Compound & Symmetry & System & Functional & Remark & Result & measured \\
\hline
orthorhombic potassium magnesium cadmium phosphide (KMg3CdP3) & Pmm2 & - & GGA-PBEsol & doubtful & reciprocal of the direction-averaged inverse hole effective mass 0.578 m₀ & - \\
orthorhombic intermetallic CuPt & Pmma & - & TM & - & E_form -0.10 eV atom⁻¹ & - \\
PtIn2 & I4/mcm & - & LDA (VWN)+SOC & - & theoretical Eg 0.00 eV & - \\
monoclinic zirconium titanium telluride (Zr2TiTe6) & C2/m & - & HSE06+D3(BJ) & - & theoretical Eg 0.00 eV & - \\
InGa5AsSb5 & P3m1 & +2.4% uniaxial strain along [0001] & r²SCAN & - & volume 29.2 Å^3/atom & - \\
monoclinic TaLaSrBaO6 & Cm & uniaxial [001] strain of +1.5% & mBJ & - & theoretical minimum direct band gap 5.114 eV & - \\
triclinic C14H14Cl2CdN2O & P-1 & - & rVV10 & doubtful & reciprocal of the direction-averaged inverse hole effective mass 2.368 m₀ & - \\
4H-germanium carbide & P63mc & - & r²SCAN & - & conduction-band effective mass 0.36 m₀ & - \\
NbW5 & C2/m & - & r²SCAN & - & volume 16.2 Å^3/atom & - \\
monoclinic Au2Rb2SeS5 & C2 & - & revM11 & - & theoretical minimum direct band gap 7.660 eV & - \\
silicon & - & - & AM05 & - & E_onset (α = 10 μm⁻¹) 2.555 eV; reflectance at 589 nm 41.18 %; n at 589 nm 4.582; 589 nm extinction coefficient 0.000; n at 193 nm 0.790; 193 nm extinction coefficient 2.632 & refractive index 3.5 (mid-infrared) \\
orthorhombic intermetallic AgCuAl3 & Imm2 & - & PET-OMat-S (machine-learned potential) & - & shear modulus (VRH average) 12.68 GPa; Hill-averaged Young's modulus 36.33 GPa; polycrystalline Poisson's ratio ν (Hill average) 0.433; aggregate compressional wave velocity VP 4.468 km s⁻¹; speed of sound (shear waves, polycrystal) 1.533 km s⁻¹; θD from the mean sound velocity 208.0 K & - \\
rhombohedral intermetallic Ag9Al5Zn & R3 & - & GGA-PBEsol & - & density of states N(E) averaged over approximately EF ± 0.4 eV 0.305 states/eV per atom & - \\
orthorhombic intermetallic Ta2Nb2Ir5 & Immm & - & HSE12 & - & density of states N(E) averaged over approximately EF ± 0.2 eV 0.256 states/eV per atom & - \\
hexagonal SnSSe & P63mc & (0001) plane strained biaxially by +3% & rev-vdW-DF2 & - & E_strained − E_unstrained 15.93 meV/atom; average in-plane stress (σxx + σyy)/2 (tensile > 0) 3.304 GPa & - \\
monoclinic BiAs3Se6 & P21/m & (001) plane strained biaxially by -1.5% & GGA-PBEsol & doubtful: it relaxed to a cell whose proportions differ from the given one's by over 8% & conduction-band effective mass 0.15 m₀ & - \\
ScO2 & C2/m & -2.4% biaxial strain in the (001) plane & TASK & doubtful & reciprocal of the direction-averaged inverse hole effective mass 2.304 m₀ & - \\
tetragonal manganese ruthenium gold antimonide (Mn2RuAuSb2) & P-4m2 & +3% strain along [110], no Poisson relaxation & PBEsol+SOC & - & density of states N(E) averaged over approximately EF ± 0.2 eV 0.538 states/eV per atom; largest single-site spin moment (m_max) 3.630 μ_B; maximum on-site orbital magnetic moment (absolute value) 0.070 μ_B & - \\
trigonal Y3PSb2 & P-3m1 & - & rev-vdW-DF2 & doubtful: it includes the strain energy of another functional's geometry & E_form -1.35 eV atom⁻¹ & - \\
trigonal silicon diselenide & P-3m1 & uniaxial [11-20] strain of -1% & r²SCAN+D3(BJ) & - & volume 21.3 Å^3/atom & unstrained SiSe2 (Ibam): volume 28.25 Å³/atom (diffraction) \\
rhombohedral Zr4C2PO & R-3m & - & SevenNet-l3i5 (machine-learned potential) & without LO-TO splitting & maximum zone-center phonon frequency (no LO-TO splitting) 499 1/cm & - \\
CuFeBr2I2 & P1 & - & r²SCAN+rVV10 & - & total magnetic moment per atom 0.00 μB per atom & - \\
tetragonal silver sodium indium sulfide (AgNaIn2S4) & I-42m & - & r²SCAN & doubtful & reciprocal of the direction-averaged inverse hole effective mass 0.655 m₀ & - \\
CoIn8 & P-62m & -1.5% biaxial strain in the (0001) plane & PBEsol+DMFT & - & largest lasting magnetic moment of any d shell in the paramagnetic regime 0.188 μ_B; largest unscreened (instantaneous) d-shell local moment 1.370 μ_B; quasiparticle mass renormalization 1.175 & - \\
rhombohedral zinc gallium selenide (Zn3Ga2Se6) & R3 & (10-10) plane strained biaxially by -1% & PET-MAD-S 1.6 (machine-learned potential) & - & volume 23.6 Å^3/atom & - \\
Ir3RuO8 & Immm & +2% uniaxial strain along [100] & r²SCAN & - & theoretical Eg 0.00 eV & - \\
CsKZn2As2 & P-3m1 & - & GGA-PBEsol & - & conduction-band effective mass 0.05 m₀ & - \\
SnFBr & P21/m & - & rVV10 & - & unit-cell edge length a 6.113 Å; b-axis length 4.436 Å; c-axis lattice parameter 6.344 Å; ρ_calc 4.627 g/cm³; average distance from each atom to its closest neighbor 2.471 Å; ∠(a, c) of the conventional cell 114.8 ° & - \\
monoclinic Cd5Mg2STe6 & Cm & uniaxial [010] strain of -1% & MS-PBEl & - & theoretical Eg 1.20 eV & - \\
tetragonal scandium cobalt aluminum germanide (Sc2CoAl4Ge2) & I4/mmm & (100) plane strained biaxially by -3.6% & r²SCAN & - & density of states N(E) averaged over approximately EF ± 0.2 eV 0.251 states/eV per atom; E_strained − E_unstrained 36.77 meV/atom; average in-plane stress (σxx + σyy)/2 (tensile > 0) -10.47 GPa & - \\
rhombohedral barium molybdenum oxide (Ba3Mo2O9) & R-3m & - & PET-OMat-S (machine-learned potential) & - & volume 14.7 Å^3/atom & - \\
tetragonal intermetallic Co3Sn2Pd2Ni & P-4m2 & - & r²SCAN & - & volume 14.4 Å^3/atom & - \\